MoCa3N4 [Pmn21] by r²SCAN -> calculated least direct gap 3.00 eV
AuRbI6 [P-1] by HSE06 -> calculated least direct gap 1.63 eV, calculated band gap with spin-orbit coupling 1.23 eV, calculated least direct gap with spin-orbit coupling 1.53 eV
KCsTeF6 [P3] by HSE06 -> calculated least direct gap 6.32 eV, calculated band gap with spin-orbit coupling 6.06 eV, calculated least direct gap with spin-orbit coupling 6.19 eV
Cu2WS4 (copper tungsten sulfide) [P-42m] by HSE06 -> calculated least direct gap 2.66 eV, calculated band gap with spin-orbit coupling 2.15 eV, calculated least direct gap with spin-orbit coupling 2.63 eV; vs experiment: Cu2WS4 (I-42m): band gap = 2.1 eV (powder, diffuse reflectance)
Al2KCsCl8 [R-3] by HSE06 -> calculated least direct gap 7.01 eV, calculated band gap with spin-orbit coupling 6.98 eV
YLaTl2S4 [P2/m] by r2SCAN+rVV10 -> calculated least direct gap 2.11 eV, calculated band gap with spin-orbit coupling 1.73 eV
PtCsAtO6 [P312] by HSE06 -> calculated least direct gap 2.29 eV, calculated band gap with spin-orbit coupling 1.92 eV, calculated least direct gap with spin-orbit coupling 1.99 eV
MgSnS3O12 [R3c] by HSE06 -> calculated least direct gap 4.60 eV, calculated band gap with spin-orbit coupling 4.60 eV, calculated least direct gap with spin-orbit coupling 4.60 eV
Pr2O2IBr [P4mm] by HSE06 (remark: 4f levels left out) -> calculated least direct gap 4.89 eV, calculated band gap with spin-orbit coupling 4.54 eV, calculated least direct gap with spin-orbit coupling 4.58 eV
Cd3Se2O6Cl2 [C2/m] by HSE06 -> calculated least direct gap 4.59 eV, calculated band gap with spin-orbit coupling 4.42 eV
ZnO (zinc oxide) [I4/m] by HSE06 -> calculated least direct gap 2.81 eV, calculated band gap with spin-orbit coupling 2.81 eV; vs experiment: ZnO (P63mc): band gap = 3.2 eV (bulk); ZnO (wurtzite, P63mc): band gap = 3.2 eV
Ac2IF5 [Immm] by HSE06 -> calculated least direct gap 5.78 eV, calculated band gap with spin-orbit coupling 5.56 eV, calculated least direct gap with spin-orbit coupling 5.56 eV
PaBr4 [I41/amd] by r2SCAN+rVV10 -> calculated least direct gap 0.88 eV, calculated band gap with spin-orbit coupling 0.73 eV
NbLi2O2N [C2/c] by r²SCAN -> calculated least direct gap 1.59 eV
POF3 (phosphoryl fluoride) [P-3m1] by HSE06 -> calculated least direct gap 8.17 eV, calculated band gap with spin-orbit coupling 8.04 eV
Dy6IrO12 [R-3] by HSE06 (remark: 4f levels left out) -> calculated least direct gap 2.13 eV